DFT results

DFT-LDA predicts that NbTaC2 in P-6 ((0001) biaxial strain, ε = +1.5%) has a theoretical band gap of 0.00 eV.
PBE+D3 predicts that SnSiC2 in P63mc has a formation energy of 0.47 eV per atom.
PET-MAD-S 1.6 (machine-learned potential) predicts that Mg5Hg3 in P63/mcm has a volume of 21.4 Å³ per atom. In experiments on Mg5Hg3 (P63/mcm), the volume is 21.90 Å³/atom (diffraction).
SevenNet-l3i5 (machine-learned potential) predicts that Al2AsN in Cm ((010) biaxial strain, ε = +1%) has a volume of 16.0 Å³ per atom.
DFT (PBEsol) gives AgCsO in I4/mmm a volume of 26.3 Å³ per atom. As measured, it has a volume of 26.96 Å³/atom (diffraction).
TPSS predicts that a two-dimensional (2D) nanosheet of HfSSe has an ionization potential of 5.77 eV.
r2SCAN meta-GGA predicts that wurtzite InP has a lattice constant a of 4.168 Å, a lattice constant c of 6.842 Å, a density of 4.705 g/cm³ and a mean distance to the nearest neighbour of 2.555 Å. Measurements on InP (P63mc) find a = 4.142, c = 6.801 Å (nanostructure, X-ray diffraction). Measurements on InP (cubic -43m, F-43m) find a density of 4787 kg/m³, or 4.787 g/cm³.
DFT (PBEsol) predicts that MnSe in Cmc21 has an elastic Debye temperature of 178.5 K. Experiment gives MnSe (cubic, Fm-3m) a Debye temperature of 360 K.
DFT (PBE) gives HfO2 in Pnma a lowest optical phonon at the zone centre (negative if imaginary) of 15.91 cm⁻¹, a mean electronic relative permittivity of 2.995 and a long-wavelength refractive index (mean over directions) of 1.731. In the lab, HfO2 (phase not stated) shows an electronic permittivity of 4 (refractive index squared) and a refractive index of 1.95 (infrared).
DFT (PBEsol) gives CoFeB2 in I-4m2 a net magnetic moment of 0.38 μB per atom.
HSE03 predicts that a two-dimensional (2D) nanosheet of PbCdO2 (-1% equibiaxial in-plane strain) has a theoretical smallest direct gap of 3.648 eV.
r2SCAN meta-GGA predicts that VNbSi2 in R-3m has a volume of 15.6 Å³ per atom.
DFT (PBE) predicts that WZrLi2O6 in R3 ((0001) biaxial strain, ε = -3%) has a hole mass (harmonic mean over directions) of 1.905 m_e, an energy relative to the unstrained cell of 14.41 meV/atom and a mean in-plane stress, positive in tension of -6.932 GPa.
CHGNet 0.3.0+D3(BJ) (machine-learned potential) predicts that SnSSe in P3m1 has a volume of 23.4 Å³ per atom.
SevenNet-l3i5 (machine-learned potential) predicts that Mn2OS in P21/m (remark: doubtful: it relaxed to a cell whose proportions differ from the given one's by over 8%) has a shear modulus (Hill average) of 27.21 GPa and a Young's modulus (Hill average) of 70.61 GPa.
DFT (PBEsol) predicts that RbLuSe2 in R-3m (+3% uniaxial strain along [0001]) has a volume of 29.4 Å³ per atom. When unstrained RbLuSe2 (R-3m) is measured, the volume is 29.06 Å³/atom (153 K, diffraction).
DFT-LDA predicts that SiO2 in Cmce (uniaxially strained by +1.5% along [010]) has a theoretical smallest direct gap of 5.308 eV. When unstrained SiO2 (P42/mnm) is measured, the optical gap is 8.75 eV (single crystal, 290 K, optical absorption threshold).
PBE+D3(BJ) gives In4TeSe2S in P3m1 a lattice constant a of 4.071 Å, a lattice constant c of 16.76 Å, a density of 5.362 g/cm³ and a mean distance to the nearest neighbour of 2.679 Å.
MACE-MPA-0 (machine-learned potential) predicts that Sc2O2Se in I4/mmm has a bulk modulus of 85 GPa.
DFT-LDA predicts that 4H-SiC ((0001) biaxial strain, ε = +1.5%) has a volume of 10.4 Å³ per atom. As measured, unstrained SiC (R3m) has a volume of 10.33 Å³/atom (diffraction).
DFT-LDA predicts that NiPt2Fe in P4/mmm has a volume of 12.8 Å³ per atom.
LDA+U predicts that Ti2PbBaO6 in I4mm (remark: doubtful) has a mean electron effective mass of 0.71 electron masses.
r2SCAN meta-GGA predicts that Zn2SrGe2 in I4/mmm (uniaxially strained by +1% along [100]) has a density of states within about 0.2 eV of the Fermi level of 0.175 states/eV per atom, an energy relative to the unstrained cell of 0.530 meV/atom and a uniaxial stress, positive in tension of 0.875 GPa.
HSE06 hybrid DFT gives AlIn2As3 in P3m1 a theoretical band gap of 0.77 eV.